r²SCAN0 gives tetragonal ErAu2 intermetallic (space group #139) a volume of 20 Å³/atom. As measured, it has a volume of 19.94 Å³/atom (diffraction).